Simulation summary

Task: estimate the AM05 result for SrPd2Al [P63/mmc].
Answer: density of states within about 0.2 eV of the Fermi level 0.438 states/eV per atom

Task: estimate the r²SCAN result for YBaTe2 [#123].
Answer: density of states within about 0.2 eV of the Fermi level 0.438 states/eV per atom, mean Fermi velocity 6.239 10⁵ m/s, Drude plasma energy (mean over directions) 3.733 eV, Drude plasma energy (in the basal plane) 3.767 eV, Drude plasma energy (along c) 3.666 eV and resistivity times mean free path, ρλ (mean over directions) 23.73 10⁻¹⁶ Ω m²

Q: What does r²SCAN give for HfTa3Ga2N2 [P3m1]?
A: The density of states within about 0.2 eV of the Fermi level is 0.346 states/eV per atom.

Q: What does SG4 give for TaCaN2 [#166]?
A: The density of states within about 0.2 eV of the Fermi level is 0.314 states/eV per atom, the mean Fermi velocity is 6.073 10⁵ m/s, the Drude plasma energy (mean over directions) is 5.453 eV, the Drude plasma energy (in the basal plane) is 6.005 eV, the Drude plasma energy (along c) is 4.135 eV and the resistivity times mean free path, ρλ (mean over directions) is 11.29 10⁻¹⁶ Ω m².

Task: estimate the PBEsol result for GaAg3Ca [#107] (at the lattice parameters of BaAg3Ga).
Answer: density of states within about 0.2 eV of the Fermi level 0.452 states/eV per atom

Q: What does PBEsol give for Cr4N [#65] (remark: doubtful: it relaxed to a cell whose proportions differ from the given one's by over 8%)?
A: The density of states within about 0.2 eV of the Fermi level is 1.053 states/eV per atom.

Q: What does PBEsol give for AlAg4 [#71]?
A: The density of states within about 0.2 eV of the Fermi level is 0.245 states/eV per atom, the shear modulus (Hill average) is 32.59 GPa, the Young's modulus (Hill average) is 89.53 GPa, the Poisson's ratio (Hill average) is 0.373, the longitudinal speed of sound in a polycrystal is 4.161 km/s and the transverse speed of sound in a polycrystal is 1.870 km/s.

Q: What does WC give for RuY2Si [#123]?
A: The density of states within about 0.2 eV of the Fermi level is 0.469 states/eV per atom and the mean Fermi velocity is 5.412 10⁵ m/s.

Task: estimate the r²SCAN result for Ga3ZnSr2 [#8].
Answer: density of states within about 0.2 eV of the Fermi level 0.325 states/eV per atom

Task: estimate the r²SCAN result for nickel(II) telluride (NiTe) [#166].
Answer: density of states within about 0.2 eV of the Fermi level 0.657 states/eV per atom and mean Fermi velocity 5.179 10⁵ m/s

Task: estimate the MGGAC result for CoPdGe4 [R-3m] (-3% biaxial strain in the (0001) plane).
Answer: density of states within about 0.2 eV of the Fermi level 0.273 states/eV per atom

Q: What does PBEsol give for SrCa4Mg [P4/mmm]?
A: The density of states within about 0.2 eV of the Fermi level is 1.156 states/eV per atom, the shear modulus (Hill average) is 7.55 GPa, the Young's modulus (Hill average) is 19.92 GPa, the elastic constant C11 is 25.11 GPa, the elastic constant C12 is 14.70 GPa and the elastic constant C13 is 16.79 GPa.

Q: What does r²SCAN give for CuHfGe [#194]?
A: The density of states within about 0.2 eV of the Fermi level is 0.336 states/eV per atom, the Drude plasma energy (mean over directions) is 4.333 eV, the Drude plasma energy (in the basal plane) is 3.655 eV, the Drude plasma energy (along c) is 5.442 eV, the resistivity times mean free path, ρλ (mean over directions) is 15.66 10⁻¹⁶ Ω m² and the resistivity times mean free path, ρλ (in the basal plane) is 21.12 10⁻¹⁶ Ω m².

Task: estimate the PBEsol result for In4N2PAs [#156].
Answer: density of states within about 0.2 eV of the Fermi level 0.115 states/eV per atom

Task: estimate the vdW-DF2 result for GaAgTi [#129].
Answer: density of states within about 0.2 eV of the Fermi level 0.684 states/eV per atom

Task: estimate the HSE06 result for PtB [P-3m1].
Answer: density of states within about 0.2 eV of the Fermi level 0.057 states/eV per atom

Q: What does LDA (VWN) give for Cu3CaB [#187]?
A: The density of states within about 0.2 eV of the Fermi level is 0.436 states/eV per atom.

Task: estimate the PBEsol result for platinum (Pt) [#166].
Answer: density of states within about 0.2 eV of the Fermi level 1.841 states/eV per atom and mean Fermi velocity 3.483 10⁵ m/s

Task: estimate the LDA result for HfNaS2 [#166].
Answer: density of states within about 0.2 eV of the Fermi level 0.348 states/eV per atom and mean Fermi velocity 5.869 10⁵ m/s

Q: What does PBEsol give for FeMnNi [I4mm] (remark: doubtful)?
A: The density of states within about 0.2 eV of the Fermi level is 1.217 states/eV per atom, the mean Fermi velocity is 2.622 10⁵ m/s, the spin polarisation near the Fermi level is -16.47 %, the shear modulus (Hill average) is 129.1 GPa, the Young's modulus (Hill average) is 323.8 GPa and the elastic constant C11 is 466.2 GPa.
Experiment gives FeMnNi (alloy, Fm-3m) a shear modulus of 76.1 GPa (293 K).

Task: estimate the PBEsol+SOC result for HfNbSi2C4 [P3m1] (-1.5% biaxial strain in the (0001) plane).
Answer: density of states within about 0.2 eV of the Fermi level 0.381 states/eV per atom

Task: estimate the PBEsol result for GaBa [#74].
Answer: density of states within about 0.2 eV of the Fermi level 0.706 states/eV per atom, mean Fermi velocity 4.039 10⁵ m/s, Drude plasma energy (mean over directions) 3.329 eV and resistivity times mean free path, ρλ (mean over directions) 20.57 10⁻¹⁶ Ω m²

Q: What does HISS give for Pd2HfSi [#194]?
A: The density of states within about 0.2 eV of the Fermi level is 0.469 states/eV per atom.

Task: estimate the r2SCAN+SOC result for CuAgIrTi [#216].
Answer: density of states within about 0.2 eV of the Fermi level 0.618 states/eV per atom and mean Fermi velocity 3.966 10⁵ m/s

Task: estimate the r2SCAN+D4 result for HgSbAs [#156].
Answer: density of states within about 0.2 eV of the Fermi level 0.274 states/eV per atom and mean Fermi velocity 8.523 10⁵ m/s

Q: What does optB86b-vdW+SOC give for CoPd5 [Cmmm]?
A: The density of states within about 0.2 eV of the Fermi level is 1.477 states/eV per atom, the largest spin moment on one atom is 2.095 μB and the largest orbital moment on one atom, in size is 0.133 μB.

Task: estimate the HISS result for Cu2LaSi [#166] (at the lattice parameters of LaNi2Si).
Answer: density of states within about 0.2 eV of the Fermi level 0.467 states/eV per atom and mean Fermi velocity 5.746 10⁵ m/s

Q: What does r2SCAN+rVV10 give for CoNb2 [#140]?
A: The density of states within about 0.2 eV of the Fermi level is 0.848 states/eV per atom.

Task: estimate the r2SCAN+SOC result for platinum ditelluride (PtTe2) [#164] ([1-100], [11-20] shear strain component = +0.75%).
Answer: density of states within about 0.2 eV of the Fermi level 0.388 states/eV per atom, mean Fermi velocity 4.847 10⁵ m/s, energy relative to the unstrained cell 0.223 meV/atom and shear stress 0.365 GPa

Task: estimate the PBEsol result for NiRhP [#189].
Answer: density of states within about 0.2 eV of the Fermi level 0.476 states/eV per atom

Task: estimate the HSE06 result for SnCd4Te5 [#71] (at the lattice parameters of Pb4SnTe5).
Answer: density of states within about 0.2 eV of the Fermi level 0.156 states/eV per atom

Task: estimate the vdW-DF3-opt1 result for Ru2CaGeAs [#107].
Answer: density of states within about 0.2 eV of the Fermi level 0.554 states/eV per atom